DFT results

PtNiW (Imm2) was studied in DFT-PBEsol, where its ρ(300 K) equals 16.7 μΩ·cm.
Zr₂AsPo₂ (R3̄m) was studied in DFT (r2SCAN), where its ρ(300 K) equals 54.7 μΩ·cm.
Within DFT (r2SCAN), B2 ZnY is found to have a ρ(300 K) of 38.6 μΩ·cm. In the lab, it shows a resistivity of 30 μΩ cm (β' (ordered beta-brass type), single crystal, 298 K, approximate value).
Within DFT (r2SCAN), Rb₂K₇B₂H₈ (I4̄m2) is found to have a ρ(300 K) of 11.2 μΩ·cm.
Within DFT (r2SCAN), ZnBeZr (P6₃mc) is found to have a ρ(300 K) of 33.5 μΩ·cm.
SrCu2Si2 (I4/mmm) was studied in DFT (r2SCAN), where its ρ(300 K) equals 10.1 μΩ·cm.
Au₄Sc (I4/m) was studied in DFT-PBEsol, where its ρ(300 K) equals 9.7 μΩ·cm.
ZnRh₃MgLi (P6̄) was studied in DFT-PBEsol, where its ρ(300 K) equals 14.8 μΩ·cm.
Within DFT-PBEsol, OsMo₂V₂ (R3̄m) is found to have a ρ(300 K) of 10.2 μΩ·cm.
RhSr₂H₄ (I4/mmm) was studied in DFT-PBEsol, where its ρ(300 K) equals 16.2 μΩ·cm.
NbYGeH (I4/mmm) was studied in DFT-PBEsol, where its ρ(300 K) equals 18.4 μΩ·cm.
Within DFT-PBEsol, ThCr2Si2-type Ru₂BaAs₂ is found to have a ρ(300 K) of 26.2 μΩ·cm. Experiment gives Ru2BaAs2 (I4/mmm) a resistivity of 170 μΩ cm (polycrystal, 310 K, DC four-probe).
Al₃NiMgLu (Cmcm) was studied in DFT (r2SCAN), where its ρ(300 K) equals 13.9 μΩ·cm.
Within DFT-PBEsol, Th₂SbAs (R3̄m) is found to have a ρ(300 K) of 26.0 μΩ·cm.
Within DFT (r2SCAN), SnCuLi₂ (F4̄3m) is found to have a ρ(300 K) of 7.4 μΩ·cm.
CoNiBeSi2 (P3m1) was studied in DFT (r2SCAN), where its ρ(300 K) equals 7.1 μΩ·cm.
Within DFT (r2SCAN), PtMoTi₂ (Fm3̄m) is found to have a ρ(300 K) of 13.2 μΩ·cm.
Al₃Rh₄Mg (Im3̄m) was studied in DFT-PBEsol, where its ρ(300 K) equals 3.0 μΩ·cm.
Within DFT-PBEsol, In₅CoYb (P4/mmm) is found to have a ρ(300 K) of 12.9 μΩ·cm.
RhYH₃ (Cmcm) was studied in DFT-PBEsol, where its ρ(300 K) equals 18.2 μΩ·cm.
Within DFT-PBEsol, AlMoTi₂ (Fm3̄m) is found to have a ρ(300 K) of 36.5 μΩ·cm.
Within DFT (r2SCAN), ZnTcSc₂ (P4/mmm) is found to have a ρ(300 K) of 29.3 μΩ·cm.
InPd₂La (P6₃/mmc) was studied in DFT (r2SCAN), where its ρ(300 K) equals 20.1 μΩ·cm.
CuIrLi₂ (P6̄m2) was studied in DFT (r2SCAN), where its ρ(300 K) equals 11.4 μΩ·cm.